Calculated properties

orthorhombic TbFeO3 (terbium orthoferrite) [Pnma] by revPBE -> low-frequency dielectric constant 54; vs measured: static permittivity = 21.7 (orthorhombic perovskite, single crystal, along c, 300 K, infrared reflectivity fit)
orthorhombic BaEr2ZnO5 [Pnma] by PBE0 -> low-frequency dielectric constant 19; vs measured: static permittivity = 16.3 (ceramic, at 9.9 GHz)
HgIn2Te4 [I-42m] by DFT (LDA) -> low-frequency dielectric constant 17; vs measured: static permittivity = 9.64 (defect stannite, single crystal, along c, 300 K, infrared reflectivity)
BaTi5O11 [P21/c] by revPBE -> low-frequency dielectric constant 83; vs measured: static permittivity = 42 (ceramic, microwave frequency, sintered at 1120 C)
orthorhombic SrGa2S4 (strontium thiogallate) [Fddd] by HSE06+D3 -> low-frequency dielectric constant 8; vs measured: static permittivity = 14 (orthorhombic)
perovskite ytterbium ferrite by HSE06+D3 -> low-frequency dielectric constant 26
monoclinic samarium phosphate by DFT (LDA) -> low-frequency dielectric constant 11; vs measured: static permittivity = 11.1 (ceramic, microwave frequency)
cubic sodium tungstate by revPBE+D3 -> low-frequency dielectric constant 6; vs measured: static permittivity = 5.6 (ceramic, microwave frequency)
paratellurite (tellurium dioxide) by DFT-PBE -> low-frequency dielectric constant 24; vs measured: static permittivity = 23.4 (single crystal, 298 K)
corundum-type Mg4Ta2O9 by revPBE -> low-frequency dielectric constant 14; vs measured: static permittivity = 11.5 (ceramic, microwave frequency)
monoclinic Ca4GdO(BO3)3 (GdCOB) [Cm] by r²SCAN+D3, with HSE06's ε∞ -> low-frequency dielectric constant 10; vs measured: static permittivity = 13.3 (along b, capacitance at 100 kHz)
beta-lithium gallate by r²SCAN+D3 -> low-frequency dielectric constant 7; vs measured: static permittivity = 8.5 (for longitudinal-wave transducer element)
scheelite-type barium tungstate [I4_1/a] by r²SCAN0 -> low-frequency dielectric constant 8; vs measured: static permittivity = 8.2 (ceramic, microwave frequency, sintered)
diopside (calcium magnesium metasilicate) [C2/c] by r²SCAN+D3 -> low-frequency dielectric constant 8; vs measured: static permittivity = 10 (diopside)
spinel ZnGa2O4 [Fd-3m] by r²SCAN+D4 -> low-frequency dielectric constant 10; vs measured: static permittivity = 9.8 (spinel, ceramic)
cubic LiF (lithium fluoride) [Fm-3m] by DFT-PBE -> low-frequency dielectric constant 11; vs measured: static permittivity = 9 (cubic)